Simulation summary

When Hg2Ga(BC4N4)3(CN)4 in P3m1 is calculated with HSE06+D3, the calculated E_g is 6.18 eV. We ran DFT-HSE06 on AsTeSe in C2/m and found that its calculated E_g is 0.95 eV. When K3Mg2Cl7 in I4/mmm is calculated with evGW0, the calculated E_g is 8.60 eV. We ran DFT-HSE06 on BaHfN2 in P4/nmm and found that its calculated E_g is 2.23 eV. In the lab, it shows a band gap of 2.17 eV (polycrystal, optical absorption edge). We ran DFT-r2SCAN on CsHgTl3 in I4mm and found that its calculated E_g is 0.00 eV. We ran DFT-HSE06 on PrPa2O6 in Immm (remark: 4f levels left out) and found that its calculated E_g is 0.00 eV. When Cs2Pt(BrO3)6 in R-3 is calculated with DFT-HSE06, the calculated E_g is 4.21 eV. When SrRuF6 in P-1 is calculated with DFT-HSE06, the calculated E_g is 2.57 eV.